Computed values

| compound | space group | functional | remark | theoretical band-gap energy [eV] | experimental value |
|---|---|---|---|---|---|
| KAgSeO4 | P31c, trigonal | DFT (r2SCAN) | - | 2.4 | - |
| Tl3PmDy2S6 | C2/m, monoclinic | hybrid DFT (HSE06) | 4f levels left out | 2.2 | - |
| C12H14O2 | P-1, triclinic | hybrid DFT (HSE06) | - | 5.7 | - |
| C9H7NaO7 | P-1, triclinic | hybrid DFT (HSE06) | - | 4.3 | - |
| Fr4ZnP2 | R-3m, rhombohedral | hybrid DFT (HSE06) | - | 1.0 | - |
| Zr3Ir2Si3 | Cmcm, orthorhombic | DFT (r2SCAN) | - | 0.0 | - |
| CaMg30CoO32 | P4/mmm | hybrid DFT (HSE06) | - | 4.6 | - |
| Ca2Ir3Ga | R-3m, rhombohedral | DFT (r2SCAN) | - | 0.0 | - |
| NiTi2O2(PO4)2 | P2_1/c, monoclinic | hybrid DFT (HSE06) | - | 4.5 | - |
| Na9ScMo6O24 | R-3 | hybrid DFT (HSE06) | - | 5.7 | - |
| alpha-Sn2P2O7 | P21/c | hybrid DFT (HSE06) | - | 4.5 | - |
| C18H12N2O4Zn | P-1, triclinic | hybrid DFT (HSE06) | - | 4.0 | - |
| TaIrGe | F-43m, cubic | hybrid DFT (HSE06) | - | 1.6 | band gap = 1.64 eV (cubic half-Heusler (LiAlSi-type), ceramic, 300 K, UV-vis diffuse reflectance) |
| Gd6TeO12 | R-3, rhombohedral | hybrid DFT (HSE06) | - | 4.5 | - |
| RaPa2N4 | Fd-3m, cubic | hybrid DFT (HSE06) | - | 3.4 | - |
| SrAg2O3 | Pmmn, orthorhombic | hybrid DFT (HSE06) | - | 0.0 | - |